## TaS₂ (No. 166)
optB88-vdW results
average DOS within approximately ±0.2 eV of the Fermi level: 0.495 states/eV per atom
average Fermi velocity: 5.229 10⁵ m/s

## Mo2SSe3 (P-3m1)
r²SCAN+rVV10 results
electron effective mass: 0.58 mₑ

## Cd₄HgTe₅ (No. 8)
Stillinger-Weber (force field) results
remark: without LO-TO splitting
top zone-centre optical mode: 201 cm^-1

## Ba₂SnTiO₆ (No. 99)
PBE results
V/N: 14.1 Å^3/atom

## Na4SrCS (P-6m2)
PBEsol results
formation enthalpy: 0.11 eV atom⁻¹

## HfWN₂ (No. 187), uniaxial [0001] strain of -0.8%
WC results
average DOS within approximately ±0.2 eV of the Fermi level: 0.329 states/eV per atom

## Ga2AlN3 (Immm), -0.5% uniaxial strain along [001]
HSE06@PBE results
calculated band gap Eg: 2.55 eV
experiment: Ga2AlN3 (alloy, P63mc): band gap = 4.09 eV (film, photoluminescence peak)

## calcite-type InBO₃ (No. 167), -4.5% biaxial strain in (10-10), no Poisson relaxation
PBEsol results
hole effective mass (harmonic mean over directions): 1.326 mₑ
strain energy per atom: 56.67 meV atom⁻¹
mean in-plane stress (negative in compression): -20.64 GPa

## LiPrTl₂ (No. 166), (10-10) biaxial strain, ε = -2.4%
PBE results
net magnetic moment μ: 0.00 Bohr magnetons per atom

## WAu (No. 221)
MACE-MPA-0 (machine-learned potential) results
remark: without LO-TO splitting
top zone-centre optical mode: 95 cm^-1

## La3ScGe3 (P-6m2), at 3 GPa
LAK results
remark: doubtful
average DOS within approximately ±0.2 eV of the Fermi level: 0.227 states/eV per atom

## HfTiCoSi₂ (No. 119)
PET-OMat-S (machine-learned potential) results
C44: 48.14 GPa
Poisson's ratio νH in the Hill approximation: 0.357
longitudinal sound speed in the polycrystalline material: 5.478 km s⁻¹
transverse acoustic velocity vT in polycrystalline form: 2.580 km s⁻¹
Debye temperature from elastic constants: 349.8 K